First-principles data

GGA-PBE run on KLaCr2O6 [P4/mmm] finished: net moment = 0.40 μB/atom
PBE+D3(BJ) run on BeBr2 [Ibam], +1.5% uniaxial strain parallel to [001] finished: volume = 26.5 Å³/atom; vs lab value: unstrained BeBr2 (Ibam): volume = 26.77 Å³/atom (diffraction)
PBE+D3 run on wurtzite GaAs [P63mc] finished: longitudinal speed of sound in a polycrystal = 4.827 km/s, transverse speed of sound in a polycrystal = 2.825 km/s, elastic Debye temperature = 326.9 K; vs lab value: GaAs (F-43m): longitudinal speed of sound = 5150 m/s, transverse speed of sound = 3.35 km/s (300 K), Debye temperature = 345 K (calorimetric, low-temperature T^3 limit of the heat capacity)
DFT-LDA run on TaW3S2Se6 [Pm] finished: volume = 19.2 Å³/atom
r2SCAN meta-GGA run on BiInSe3, ultrathin sheet finished: computed band gap = 0.30 eV
GGA-PBE run on ordered Cd0.5Zn0.5O [P3m1], -2.25% biaxial strain in (0001), no Poisson relaxation finished: computed band gap = 0.00 eV
GGA-PBE run on K2NaAlF6 [Fm-3m] finished: lowest optical phonon at the zone centre (negative if imaginary) = 43.37 cm⁻¹, mean electronic relative permittivity = 1.967, long-wavelength refractive index (mean over directions) = 1.402, birefringence (extraordinary less ordinary index) = 0.000; vs lab value: refractive index = 1.376 (elpasolite, at 589 nm)
GW (G₀W₀@PBE) run on ordered AlAs0.5Sb0.5 [P3m1], (0001) plane strained biaxially by -3% finished: computed smallest direct gap = 1.049 eV